We ran GW (G0W0@r²SCAN) on shirokshinite (Mg2NaKSi4O10F2) and found that its calculated direct gap Eg^dir is 9.25 eV, its QP renormalization factor Z_VBM is 0.82 and its Z(CBM) is 0.88. We ran DFT-r2SCAN on IrFe [I4_1/amd, tetragonal] and found that its volume-normalized absorption cross section of a small nanosphere in water (400–700 nm) is 8.0 μm²/μm³ and its volume-normalized absorption cross section of a small nanosphere in water (700–1350 nm) is 2.5 μm²/μm³. We ran DFT-r2SCAN on Zr2Sc3YN6 [C2/m, monoclinic] and found that its bulk elastic modulus is 218 GPa. We ran DFT-r2SCAN on Sr2Zn2Al [Immm] and found that its number of electrons in occupied 3d states per Zn atom is 10, its occupied Zn 3d band centre relative to EF is -7.43 eV, its number of electrons in occupied 3p states per Al atom is 3.6 and its occupied Al 3p band centre relative to EF is -1.92 eV. We ran DFT-r2SCAN on GaCoSc2 [Fm-3m, cubic] and found that its bare intraband plasma frequency ħω_p is 1.96 eV, its energy of the lowest plasmon mode is 13.84 eV, its solar energy absorption of an opaque layer is 49 %, its daylight transmittance of a 10 nm film is 23 % and its mean imaginary part of the interband dielectric function from 800 to 2500 nm is 27. We ran DFT-r2SCAN on InAu5K3 [Imma, orthorhombic] and found that its volume per atom is 26.0 Å3/atom. Experimentally, InAu5K3 (Imma) has a volume of 25.80 Å³/atom (293 K, diffraction). We ran r²SCAN+U on Pt3NiO6 [Cmmm, orthorhombic] and found that its TN is 12 K, its T_MFA is 17 K, its TCW is -14 K, its magnon energy bandwidth is 5.6 meV, its maximum spin-wave velocity is 2.4 km s⁻¹ and its magnon velocity (minimum) is 1.1 km s⁻¹. When AgIrLa3 [Pnma, orthorhombic] is calculated with DFT-r2SCAN, the average QTAIM atomic volume of La is 26.4 Å^3, the average QTAIM atomic volume of Ir is 33.5 Å^3 and the average QTAIM atomic volume of Ag is 36.0 Å^3. When Sc8AsSe3S4 [R-3m] is calculated with DFT-r2SCAN, the R at λ = 450 nm is 18 %, the R at λ = 550 nm is 30 %, the R at λ = 633 nm is 51 % and the R at λ = 650 nm is 54 %. When NiTeSe3 [C2/m, monoclinic] is calculated with DFT-r2SCAN, the first-neighbor distance r(Ni–Se) is 2.33 angstrom and the first-neighbor distance r(Te–Se) is 2.77 angstrom. We ran DFT-r2SCAN on Sc2RuIr3Si4 [P-4m2] and found that its formation energy is -0.98 eV per atom. We ran DFT-r2SCAN on Be3Cd4Si3O12Te [P-43n, cubic] and found that its slope of Eg versus pressure is 44.6 meV/GPa, its calculated ∂Eg/∂(ln V) is -5.41 eV, its calculated aV (lowest direct gap) is -5.51 eV and its bulk modulus is 121 GPa. We ran DFT-r2SCAN on Be2(BO3)I [R-3c] and found that its B quadrupolar coupling magnitude is 2.53 MHz, its highest pure quadrupole resonance frequency of boron is 1.27 MHz, its zz component of the O electric-field-gradient tensor in its principal axis system is 6.31 ×10²¹ V/m², its asymmetry parameter of the electric field gradient at O is 0.77, its O quadrupolar coupling magnitude is 3.90 MHz and its highest pure quadrupole resonance frequency of oxygen is 1.07 MHz. We ran DFT-r2SCAN on Mo3V8 [C2/m, monoclinic] and found that its bare intraband plasma frequency ħω_p is 5.17 eV, its lowest bare plasma energy over all polarisations is 4.92 eV, its energy of the lowest plasmon mode is 10.91 eV, its plasmonic quality factor −ε1/ε2 at 633 nm is 0.06, its solar energy absorption of an opaque layer is 34 % and its daylight transmittance of a 10 nm film is 16 %. We ran DFT-r2SCAN on SrEuCN2I2 [Cm, monoclinic] and found that its first-neighbor distance r(C–N) is 1.23 angstrom, its first-neighbor distance r(Eu–N) is 2.58 angstrom, its first-neighbor distance r(Sr–N) is 2.61 angstrom, its first-neighbor distance r(Eu–I) is 3.28 angstrom and its first-neighbor distance r(Sr–I) is 3.30 angstrom. We ran DFT-r2SCAN on Cu2PdMg8 [C2/m, monoclinic] and found that its bare intraband plasma frequency ħω_p is 6.35 eV, its lowest bare plasma energy over all polarisations is 5.59 eV, its energy of the lowest plasmon mode is 11.43 eV, its plasmonic quality factor −ε1/ε2 at 633 nm is 1.2, its solar energy absorption of an opaque layer is 19 % and its daylight transmittance of a 10 nm film is 24 %.